crystal; symmetry; lab value; theory; remark; incompressibility [GPa]
ordered MgTe0.5S0.5; Cm; -; HSE06 hybrid DFT; -; 45
Rb2TeBr4I2; I4/m; -; DFT-LDA; -; 26
ordered Cd0.2Hg0.2Zn0.6Se; Imm2; -; DFT (PBEsol); -; 60
NbV5CoRh; Pmm2; -; r2SCAN meta-GGA; -; 223
BaIn2Po4; I422; -; r2SCAN meta-GGA; -; 21
Zr5Ag; P4/mmm; -; DFT (PBEsol); -; 102
HgZn2Te3; P3m1; -; DFT (PBEsol); -; 47
Sc4C2SbTe; P-6m2; -; DFT (PBEsol); -; 107
Pd4Cu3Sn2; C2/m; -; SevenNet-l3i5 (machine-learned potential); -; 130
B1 aluminum nitride; -; bulk modulus = 295 GPa (powder, diamond anvil cell equation of state); SevenNet-0 (machine-learned potential); -; 271
CoAg4Cu3; P3m1; -; MACE-MPA-0 (machine-learned potential); -; 106
ZrSi3S8; P-3m1; -; rVV10; -; 42
ZrNb2CrC4; R3m; -; PET-OMat-S (machine-learned potential); -; 248
BaNiSnGe2; I4mm; -; DFT (PBEsol); -; 75
Al3GaS6; Cm; -; r2SCAN meta-GGA; -; 34
Cd4FeOTe2Se2; C2; -; SevenNet-l3i5 (machine-learned potential); -; 42
Zn2Ta3NbN8; R-3m; -; MACE-MPA-0 (machine-learned potential); -; 184
zinc-blende ScN; F-43m; ScN (Fm-3m): bulk modulus = 221 GPa (powder, synchrotron XRD in a diamond anvil cell to 53.9 GPa); DFT-LDA; -; 159
ordered In0.5GaAl0.5S3; C2/c; -; SevenNet-l3i5+D3(BJ) (machine-learned potential); -; 72
Mn3Fe3Ni4; P4/mmm; -; DFT (PBEsol); doubtful; 222
Sn6SiO8; F-43m; -; DFT (PBEsol); -; 43
BaSrIrBiO6; P1; -; DFT (PBEsol); -; 129
Mg3AuZn2; P4/mmm; -; BEEF-vdW; -; 54
Hf4NiGe; I422; -; DFT (PBEsol); -; 138